Computed values

crystal	space group	case	method	remark	calculated smallest direct gap [eV]	measured
ScGa2AlN4	Pm	+2% uniaxial strain along [010]	TPSS	-	2.574	-
As4BrKO6	P6/mmm	-	DFT-PBE	-	3.040	-
AlLaS8Ta2	Cm	biaxial ε∥ = -2%, (001) plane	DFT-r2SCAN	-	1.265	-
cubic perovskite PbSnO3	Pm-3m	-	LAK	-	3.458	PbSnO3 (Fd-3m): band gap 2.8 eV (powder, UV-vis diffuse reflectance)
ordered Zr0.5Ti0.5O2	Cmmm	+1.5% strain along the [001] axis, no transverse cell relaxation	DFT-HSE06	-	3.719	unstrained Zr0.5Ti0.5O2 (alloy, Pbcn): band gap 3.65 eV (diffuse reflectance at room temperature)
Ti3SiO8	R-3	on the lattice of Sn3SiO8	DFT (LDA)	-	1.811	-
double perovskite AgCs2F6In	-	-	HSE06@PBE	-	4.074	-
tetragonal CaO3Ti	-	-	DFT-PBE	-	2.278	CaO3Ti (orthorhombic perovskite, Pnma): smallest direct gap 3.5 eV (Gamma-Gamma, approximate)
ordered Ge0.25Si0.75	R3m	-	rSCAN	-	1.350	-
C9Ge5SiSn3	P31m	-	HSE06@PBE	-	2.699	-
GaGe2SbSe5	P3m1	-	DFT-PBEsol	doubtful: the gap is so narrow that the bands may be crossed or inverted	0.433	-
cinnabar-type CdTe	P3_121	biaxial ε∥ = +0.75%, (0001) plane	r2SCAN0	-	1.682	unstrained CdTe (F-43m): band gap 1.4 eV (298 K, direct)
SiGe3O8	P3m1	-	HSE06@PBE	-	4.761	-
K2NbO6Ta	Fm-3m	-	HSE06@PBE	-	3.617	-
2H-SZn	-	-	DFT-PBEsol	-	2.164	band gap 3.91 eV (2H, 2 K, gap at Gamma)
ordered Ge0.25Si0.75O2	C2/m	biaxial ε∥ = +2.25%, (010) plane	DFT-HSE06	-	5.347	-